Simulation summary

SnSe (R3m), spin-unpolarized
functional: r2SCAN+rVV10
V/N: 27.0 Å³ per atom
observed: SnSe (Fm-3m): volume = 27.27 Å³/atom (diffraction)